Experiment gives bulk PbSe0.5Te0.5 (alloy, Fm-3m) a band gap of 0.3 eV (300 K, optical gap). When an ordered PbSe$_{0.5}$Te$_{0.5}$(010) slab [Pmc2$_1$] (15.0 Å film) is calculated with GGA-PBE, the theoretical lowest direct band-gap energy E$_{dir}$ is 0.753 eV.
When the (0001) surface of ScHf3 [P63/mmc] (10.1 Å film) is calculated with PW91 (remark: doubtful: it includes the strain energy of another functional's geometry), the surface energy per unit area is 1.60 J/m².
When a sheet of HfSSe [P3m1] (1 layer) is calculated with r2SCAN meta-GGA, the electron band mass is 0.38 m0.
We ran GGA-PBEsol on a Cu$_\text{Ge}$ center in ordered RuGe$_{0.5}$Si$_{0.5}$ [P4/mmm] (1 in 8) and found that its lattice parameter a is 2.941 Å, its length of lattice vector c is 5.936 Å, its average distance from the dopant site to its 8 nearest neighbors is 2.614 Å and its relative change in volume per atom is -0.616 %.
When SnF2 (P212121) is measured, the volume is 18.11 Å³/atom (diffraction). We ran GGA-PBE on SnF$_2$ [P4$_1$2$_1$2] and found that its volume is 20.0 Å³/atom.
We ran DFT-LDA on a V$_\text{N}^{0}$ center (site 3 of 8) in ordered In$_{0.125}$Ga$_{0.875}$N [P3m1] (48-atom cell) (remark: doubtful) and found that its M$_{tot}$ per cell is 0.370 μ_B and its maximum atom-resolved spin moment is 0.031 μ_B.
We ran r2SCAN meta-GGA on an In$_\text{Zn}$ center (next to 1 S and 3 Te) in Mg$_2$Zn$_4$S$_3$Te$_3$ [Cm] (1 in 12) and found that its ΔE$_{sub}$ is 1.71 eV.
We ran MACE-MPA-0 (machine-learned potential) on ordered Hf$_{0.75}$Ti$_{0.25}$O$_2$ [Immm] and found that its enthalpy of mixing ΔH$_{mix}$ from the P42/mnm end members TiO$_2$ and HfO$_2$ is 21.47 meV per atom.